Computed values

intermetallic Co2Ni2Cu (R3m, rhombohedral), (0001)-plane biaxial strain: +1.5%, cell clamped out of plane | PET-OMat-S (machine-learned potential) | energy relative to the unstrained cell: 6.713 meV/atom | mean in-plane stress, positive in tension: 6.290 GPa
intermetallic TaNbRu6 (P4/mmm, tetragonal), +0.8% isotropic strain within the (001) plane | LAK | density of states within about 0.2 eV of the Fermi level: 1.023 states/eV per atom
baddeleyite-type hafnium oxide, at a pressure of 3 GPa | PBEsol | electron effective mass: 1.18 electron masses
ZrSi2O6 (C222), at 4.5 GPa | rigid-ion Morse (force field) | volume: 17.0 Å³ per atom
intermetallic YCoCu (Imma, orthorhombic) | PBE | formation energy: -0.16 eV per atom
Ta3AlC4 (Cmmm) | MACE-MPA-0 (machine-learned potential) | volume: 10.9 Å³ per atom
bcc molybdenum, under uniaxial strain of +1.2% in the [111] direction | LDA | density of states within about 0.2 eV of the Fermi level: 0.622 states/eV per atom | mean Fermi velocity: 8.188 10⁵ m/s | energy relative to the unstrained cell: 1.755 meV/atom | uniaxial stress, positive in tension: 3.135 GPa
Hg2Mn3O8 (mercury manganese oxide) (C2/m, monoclinic) | r2SCAN (remark: doubtful) | hole mass (harmonic mean over directions): 5.904 m_e
CuAlSn2P4 (copper aluminum tin phosphide) (I-4, tetragonal) | PBEsol | volume: 21.8 Å³ per atom
Ti2CrCN2 (P-3m1) | LDA | calculated band gap: 0.00 eV
Ti2CdSi (titanium cadmium silicide) (Pmmm, orthorhombic), shear strain of +3.6% between the [010] and [100] directions | PBEsol | density of states within about 0.2 eV of the Fermi level: 0.915 states/eV per atom | mean Fermi velocity: 2.394 10⁵ m/s | energy relative to the unstrained cell: 5.782 meV/atom | shear stress: 3.228 GPa
Sn4Ge3Si5 (Cm, monoclinic) | r2SCAN (remark: doubtful: it includes the strain energy of another functional's geometry) | formation energy: 0.22 eV per atom
Ge2Si (C2/m, monoclinic), +0.5% isotropic strain within the (010) plane | PBEsol | calculated band gap: 0.23 eV
Ga3Al3As5Sb (Cm, monoclinic), (001)-plane biaxial strain: +2%, cell clamped out of plane | mBJ | calculated band gap: 1.18 eV
YScLa2O6 (yttrium scandium lanthanum oxide) (P-3m1, trigonal) | PBE | volume: 16.5 Å³ per atom
HfRu2IrO8 (Pmmm), +4.5% biaxial strain in the (100) plane | MACE-MPA-0 (machine-learned potential) | volume: 12.1 Å³ per atom
CuAl2-type chromium diantimonide (I4/mcm, tetragonal), collinear AFM, moments changing sign from one (100) plane to the next | PBE | volume: 20.2 Å³ per atom; vs observed: CrSb2 (Pnnm): volume 22.59 Å³/atom (diffraction)
LaBiAl2O6 (lanthanum bismuth aluminum oxide) (R32, rhombohedral) | PBE | calculated band gap: 2.83 eV
Ba2YTaF12 (C222), +2% uniaxial strain along [010] | PET-OMat-S (machine-learned potential) | energy relative to the unstrained cell: 0.759 meV/atom | uniaxial stress, positive in tension: 0.824 GPa
TaMnGe4 (tantalum manganese germanide) (C2/m, monoclinic), under uniaxial strain of +1.2% in the [010] direction | PBEsol | density of states within about 0.2 eV of the Fermi level: 0.390 states/eV per atom | spin polarisation near the Fermi level: 10.31 % | largest spin moment on one atom: 1.416 μB | energy relative to the unstrained cell: 0.979 meV/atom | uniaxial stress, positive in tension: 1.915 GPa
tin dioxide (R32, rhombohedral) | LDA | bulk modulus: 26 GPa; vs observed: SnO2 (P42/mnm): bulk modulus 205 GPa
SnWS2Se2 (P3m1, trigonal) | LDA | density of states within about 0.2 eV of the Fermi level: 0.249 states/eV per atom
TiSiC2 (P3m1, trigonal) | PBE | lowest optical phonon at the zone centre (negative if imaginary): 196.9 cm⁻¹
Hf3ZrMoWN6 (R3), +1.2% biaxial strain in the (0001) plane | MACE-MPA-0 (machine-learned potential) | energy relative to the unstrained cell: 3.723 meV/atom | mean in-plane stress, positive in tension: 4.218 GPa